{"formula": "cubic double perovskite ReMgBa₂O₆", "xc": "DFT-r2SCAN", "V/N [Å^3/atom]": 13.2, "expt.": "volume = 13.21 Å³/atom (diffraction)"}
{"formula": "Ba(IO3)2", "sg": "Cm", "xc": "DFT-HSE06", "calculated band gap [eV]": 4.32}
{"formula": "elpasolite ScNaCs₂F₆", "sg": "Fm-3m", "xc": "the Bethe-Salpeter equation (on r²SCAN's bands)", "lowest singlet exciton binding energy from the Bethe–Salpeter equation [eV]": 3.259, "energy of the first bright exciton relative to the lowest singlet exciton [meV]": 286, "total oscillator strength per unit volume of the lowest-energy bright exciton [per nm³]": 0.75, "oscillator strength of the first bright exciton along its strongest polarization direction [per nm³]": 0.8, "singlet–triplet exchange splitting of the lowest exciton [meV]": 212.7}
{"formula": "Cu₂CaSrO₄", "sg": "Amm2", "xc": "DFT-r2SCAN", "lowest plasma energy ħω_p over all polarisations [eV]": 0.20, "solar absorptance of a flat surface [%]": 64, "quasi-static Q_LSPR (−ε_1/ε_2) at 633 nm": 0.00, "power reflection coefficient at 633 nm [%]": 40, "633 nm reflectivity contrast between light polarizations [points]": 78}